[LDA] rhombohedral barium titanate, ε_[0001] = -3%, uniaxial: hole mass (harmonic mean over directions) = 1.117 m_e, energy relative to the unstrained cell = 10.77 meV/atom, uniaxial stress, positive in tension = -9.264 GPa
[RPBE] tetragonal ordered CdS0.5Se0.5 [P-4m2], biaxially strained by -2.4% in the (001) plane: mean electron effective mass = 0.11 electron masses
[PET-OMat-S+D3(BJ) (machine-learned potential)] hawleyite (cadmium sulfide), ε_[111] = +1.2%, uniaxial: mean lattice thermal conductivity at 300 K = 15.63 W/(m K), lattice thermal conductivity across the c axis at 300 K = 15.09 W/(m K), lattice thermal conductivity along the c axis at 300 K = 16.72 W/(m K), mean lattice thermal conductivity at 300 K with a single isotope of each element = 16.53 W/(m K) [experiment: unstrained CdS (P63mc): thermal conductivity 20 W/(m K) (283 K, handbook value); unstrained CdS (greenockite, P63mc): thermal conductivity 14 W/(m K) (in the basal plane); unstrained CdS (wurtzite, P63mc): thermal conductivity 0.2 W/(cm K), or 20 W/(m K) (along c)]
[EAM (force field)] trigonal Al3CuCo [P3m1]: bulk modulus = 90 GPa
[r²SCAN] cubic RuW3 [Pm-3m]: density of states within about 0.2 eV of the Fermi level = 0.913 states/eV per atom, mean Fermi velocity = 6.036 10⁵ m/s, Drude plasma energy (mean over directions) = 8.084 eV, resistivity times mean free path, ρλ (mean over directions) = 5.178 10⁻¹⁶ Ω m²
[PBEsol] zinc-blende beryllium sulfide [F-43m], external pressure of 6 GPa: lattice constant a = 4.762 Å, density = 2.527 g/cm³, mean distance to the nearest neighbour = 2.062 Å, shortest distance from Be to its first shell of neighbours = 2.062 Å, longest distance from Be to its first shell of neighbours = 2.062 Å, change in volume = -5.401 % [experiment: BeS (ZnS type, F-43m) at ambient pressure: a = 4.87 Å; BeS (cubic, F-43m) at ambient pressure: density 2.36 g/cm³ (298 K)]
[r2SCAN+D3(BJ)] 2H-SnS2 [P-3m1]: volume = 22.9 Å³ per atom
[PBEsol] tetragonal ordered Al0.25Ga0.75P [I-42m]: theoretical smallest direct gap = 1.504 eV